At the PET-OMat-S (machine-learned potential) level, CaF2 (space group Fm-3m) (+1.5% biaxial strain in the (001) plane) shows a mean atomic volume of 14.3 Å³ per atom. In the lab, unstrained CaF2 (Fm-3m) shows a volume of 13.59 Å³/atom (diffraction).

At the non-SCC DFTB (tight binding) level, β-cristobalite SiO2 (space group I-42d) (-1% uniaxial strain along [001]) shows a strain energy of 0.374 meV per atom and a uniaxial stress (tension positive) of -0.836 GPa.

According to r2SCAN meta-GGA, face-centered cubic palladium (+1.2% strain applied along the [001] axis) has a ρ(300 K) of 9.7 μΩ cm. Measurements on unstrained Pd (Fm-3m) find a resistivity of 11 μΩ cm (bulk).

At the PET-MAD-S 1.6 (machine-learned potential) level, Ga2AlAs3 (space group I-4m2, tetragonal) (+1.5% strain applied along the [100] axis) shows an orientation-averaged phonon thermal conductivity at 300 K of 31.93 W/mK, a κ_lat ⊥ c at 300 K of 35.93 W/mK, a c-axis lattice thermal conductivity at 300 K of 23.93 W/mK and a mean phonon thermal conductivity κ_ph at 300 K, excluding phonon-isotope scattering of 32.49 W/mK.

According to PET-OMAD-S (machine-learned potential), zinc blende ZnS (ε_biax = -3% in the (001) plane, all other strains zero) has a strain energy of 19.09 meV per atom and an avg. in-plane stress (+ = tension) of -5.670 GPa.

According to r2SCAN meta-GGA, HfWC (space group P3m1, trigonal) has a density of states within about 0.2 eV of the Fermi energy of 0.241 states/eV per atom, a Fermi-surface average of v_F of 2.386 10⁵ m/s, an arithmetic mean of the Voigt and Reuss shear moduli of 127.6 GPa, an isotropic Young's modulus in the Voigt–Reuss–Hill (VRH) scheme of 326.9 GPa, an elastic constant C11 of 437.9 GPa and an elastic constant C12 of 162.5 GPa.

According to DFT (PBE), Cd2STe (space group P-4m2) has a reciprocal of the direction-averaged inverse hole effective mass of 0.179 m₀.

According to PET-OMAD-S (machine-learned potential), MgCdGe2O6 (space group R3, rhombohedral) has a bulk modulus of 164 GPa.